MgHgPb2As4 in I-4, +1% biaxial strain in the (001) plane / GGA-PBEsol / volume: 29.6 Å³/atom
zinc blende cadmium(II) sulfide in F-43m, +2% uniaxial strain along [110] / Stillinger-Weber (force field) / volume: 25.1 Å³/atom; vs measured: unstrained CdS (F-43m): volume 24.81 Å³/atom (diffraction)
Pb2SnCd2Se5 in I4mm / N12 / volume: 26.3 Å³/atom
MgCu5S3Te3 in P3m1 / r²SCAN / volume: 21.6 Å³/atom
VGeO4 in I-4 / r²SCAN / volume: 17.8 Å³/atom
ThCr2Si2-type BaRh2As2, +1% uniaxial strain along [001] / WC / volume: 21.0 Å³/atom
NaLiCrO4 in I-4 / GGA-PBEsol / volume: 14.9 Å³/atom
CoPd in P3m1 / GGA-PBEsol / volume: 12.7 Å³/atom
Ru2NiAl3 in P4/mmm, -1.6% uniaxial strain along [001] / GGA-PBEsol / volume: 12.7 Å³/atom
Ti4AlC2Se in P-6m2 / LDA / volume: 13.0 Å³/atom
VZn in P4/nmm / GGA-PBEsol / volume: 13.2 Å³/atom
magnesium metatitanate in R-3c / HSE / volume: 10.1 Å³/atom; vs measured: MgTiO3 (R-3): volume 10.25 Å³/atom (diffraction)